We ran HSE06@PBE on trigonal CdZnSSe (P3m1) (-1.2% axial strain in the [0001] direction) and found that its calculated band gap E_g is 2.35 eV. In the lab, Cd0.5Zn0.5S0.5Se0.5 (wurtzite, P63mc) shows a band gap of 2.43 eV (film, 300 K, optical transmission).
When tetragonal Hf2Nb2VN5 (I4/mmm) is calculated with GGA-PBEsol, the heat of formation is -1.49 eV/atom.
We ran SevenNet-0 (machine-learned potential) on orthorhombic PtNiAgCu5 (Pmm2) (+1.5% axial strain in the [001] direction) and found that its total energy per atom referenced to zero strain is 0.776 meV/atom and its uniaxial stress σ (positive in tension) is 1.323 GPa.
We ran GGA-PBE on LaVO3 (Pm-3m) (at 2 GPa) and found that its average volume per atom is 11.9 Å^3/atom. As measured, LaVO3 (Pm-3m) at ambient pressure has a volume of 11.96 Å³/atom (diffraction).
When trigonal In2AlAs3 (P3m1) (-1% axial strain in the [1-100] direction) is calculated with HSE03, the calculated smallest valence-to-conduction band gap at the same k-point is 0.863 eV.
When ZrO2 (P42/nmc) (+1.5% biaxial strain in the (110) plane) is calculated with GGA-PBE, the strain component in the direction normal to (110) is -0.616 %.
We ran GGA-PBE on tetragonal ordered Cd0.5Zn0.5S (P-4m2) ((110) plane strained biaxially by +1%) and found that its strain component in the direction normal to (110) is -1.309 %.
We ran GGA-PBEsol on ZrTiO4 (P-3m1) (remark: doubtful) and found that its calculated band gap E_g is 3.52 eV. Experiment gives ZrTiO4 (alloy, Pbcn) a band gap of 3.65 eV (diffuse reflectance at room temperature).
When tetragonal InYAl2N4 (P-42m) is calculated with LDA, the calculated smallest valence-to-conduction band gap at the same k-point is 2.031 eV.
We ran GGA-PBE on Cd4SSeTe2 (P4/mmm) and found that its lattice parameter a is 4.164 Å, its c is 11.84 Å, its crystallographic density D_x is 6.598 g/cm³ and its average nearest-neighbor distance is 2.889 Å.
We ran PET-OMat-S (machine-learned potential) on ZnO (F-43m) (-1.5% biaxial strain in the (111) plane, other dimensions held) and found that its total energy per atom referenced to zero strain is 5.297 meV/atom and its avg. in-plane stress (+ = tension) is -4.712 GPa.
When rhombohedral ordered Cd0.8Zn0.2O (R-3m) is calculated with SevenNet-l3i5 (machine-learned potential), the elastic stiffness c44 is 42.81 GPa, the VRH Poisson's ratio is 0.371, the longitudinal wave speed c_L in a polycrystal is 4.913 km s⁻¹, the transverse acoustic velocity v_T in polycrystalline form is 2.224 km s⁻¹ and the θ_D from elastic constants is 317.9 K.
When a nanosheet of germanium(II) selenide is calculated with LDA, the ionization energy is 4.42 eV.
We ran GGA-PBEsol on hexagonal YSbTe4 (P-6m2) and found that its average DOS within approximately ±0.2 eV of the Fermi level is 0.592 states/eV per atom.
We ran r²SCAN on monoclinic Mg3CdZn4O8 (Pm) ((001) plane strained biaxially by -1.2%) and found that its calculated band gap E_g is 1.95 eV.
When monoclinic ordered Sn0.2Si0.3Ge0.5 (C2) (-3% axial strain in the [100] direction) is calculated with GGA-PBEsol, the total energy per atom referenced to zero strain is 7.205 meV/atom and the uniaxial stress σ (positive in tension) is -3.107 GPa.